revPBE run on PbVTiS₆, nanosheet finished: density of states within about 0.2 eV of the Fermi level = 0.252 states/eV per atom
r2SCAN+D3(BJ) run on strontium titanate (SrTiO₃) in #194, +3.6% biaxial strain in (0001), no Poisson relaxation finished: hole mass (harmonic mean over directions) = 1.597 m_e, energy relative to the unstrained cell = 35.31 meV/atom, mean in-plane stress, positive in tension = 11.92 GPa
optB88-vdW run on Bi3Sb in Cm, +1.5% uniaxial strain along [100] finished: volume = 37.4 Å³/atom
DFT (PBE) run on strontium stannate (SrSnO₃) in #221, pressurized to 10 GPa finished: volume = 13.3 Å³/atom [expt.: SrSnO3 (Pnma) at ambient pressure: volume 13.07 Å³/atom (diffraction)]
r2SCAN meta-GGA run on Al4HfTiO10 in Amm2, +1.2% biaxial strain in the (001) plane finished: theoretical band gap = 3.57 eV
MACE-MPA-0 (machine-learned potential) run on InGaAs2 in R3m, on the lattice of InGaP2 finished: lowest optical phonon at the zone centre (negative if imaginary) = 39.31 cm⁻¹
PET-MAD-S 1.6 (machine-learned potential) run on Na2Ni2CS in P4mm, -1% biaxial strain in the (001) plane (remark: doubtful: it relaxed to a cell whose proportions differ from the given one's by over 8%) finished: volume = 18.0 Å³/atom
DFT (PBE) run on SnSSe, nanosheet, uniaxially strained in-plane by +0.75%, normal to a shortest lattice vector finished: electron affinity = 5.33 eV
DFT (PBEsol) run on Ge3Si in P3m1 finished: lattice constant a = 3.946 Å, lattice constant c = 6.514 Å, density = 4.649 g/cm³, mean distance to the nearest neighbour = 2.416 Å
PET-OMat-S (machine-learned potential) run on NiPd₂PtGe₄ in #6 finished: bulk modulus = 125 GPa
DFT-LDA run on NiHf2 in Fm-3m finished: mean Fermi velocity = 2.945 10⁵ m/s
MACE-MPA-0+D3(BJ) (machine-learned potential) run on rhombohedral lanthanum gallate in #167, initialized in the R3c phase finished: volume = 11.9 Å³/atom [expt.: volume 11.91 Å³/atom (diffraction)]
rev-vdW-DF2 run on AlBN₂ in #8 finished: shortest distance from B to its first shell of neighbours = 1.439 Å, longest distance from B to its first shell of neighbours = 1.536 Å
rVV10 run on PtZrS₄ in #12 finished: shortest distance from Zr to its first shell of neighbours = 2.575 Å, longest distance from Zr to its first shell of neighbours = 2.600 Å
r2SCAN meta-GGA run on TiMo3N4 in C2/m finished: theoretical band gap = 0.00 eV
DFT-LDA run on cubic aluminum arsenide, pressurized to 1 GPa finished: theoretical band gap = 1.29 eV [expt.: AlAs (F-43m) at ambient pressure: band gap 2.16 eV]
SCAN run on NbTaRb₂O₆ in #6 finished: theoretical smallest direct gap = 2.864 eV
PBE+D3(BJ) run on BiSbSe₃, nanosheet finished: theoretical band gap = 0.76 eV
PBE+D3(BJ) run on ReMoS₄ in #6, (001)-plane biaxial strain: +1% finished: volume = 17.2 Å³/atom
MACE-MPA-0 (machine-learned potential) run on Ge3Si3N8 in P-6 finished: volume = 11.6 Å³/atom
DFT (PBEsol) run on CuCsO in #63 (remark: without LO-TO splitting) finished: highest zone-center phonon = 623 cm-1
GFN1-xTB (tight binding) run on W₃MoS₂Se₆, nanosheet, under an in-plane biaxial strain of +2% (remark: doubtful) finished: hole mass (harmonic mean over directions) = 1.517 m_e
PET-OMAD-S (machine-learned potential) run on Na2La2Zr3O10 in I4/mmm, at 2 GPa finished: volume = 14.4 Å³/atom
DFT (PBEsol) run on Hg₂Cd₄SeS₅ in #156, (11-20)-plane biaxial strain: +4.5% finished: strain normal to the (11-20) plane = -4.271 %
DFT (PBE) run on niobium disulfide (NbS₂), nanosheet finished: work function = 6.07 eV
MACE-MPA-0 (machine-learned potential) run on Pd₃Rh₃SbBi₅ in #8 finished: bulk modulus = 96 GPa
PET-OMAD-S (machine-learned potential) run on Ca₆As₂Cl₃Br₃ in #115 finished: shear modulus (Hill average) = 25.08 GPa, Young's modulus (Hill average) = 61.92 GPa, elastic constant C11 = 91.85 GPa, elastic constant C12 = 12.07 GPa, elastic constant C13 = 12.39 GPa, elastic constant C33 = 92.34 GPa
r2SCAN+rVV10 run on rock-salt lithium iodide finished: volume = 26.6 Å³/atom [expt.: volume 27.00 Å³/atom (diffraction)]
DFT (PBE) run on zinc-blende AlP in F-43m, +2.4% biaxial strain in the (110) plane, other dimensions held finished: mean distance to the nearest neighbour = 2.415 Å, shortest distance from Al to its first shell of neighbours = 2.415 Å, longest distance from Al to its first shell of neighbours = 2.435 Å
PET-OMat-S (machine-learned potential) run on Al₆NAs₅ in #156 finished: formation energy = -0.42 eV/atom
revTPSS run on manganese thiochromite (MnCr₂S₄) in #12, +2.4% [010] uniaxial strain finished: magnetic moment = 0.14 μB/atom [expt.: MnCr2S4 (Fd-3m): net moment 0.176 μB/atom (roughly, in a non-collinear structure of the Yafet–Kittel type, at 1.8 K, by SQUID magnetometry, on a single crystal)]
DFT (PBE) run on yttrium tantalate (YTaO₄) in #115 (remark: doubtful) finished: hole mass (harmonic mean over directions) = 1.356 m_e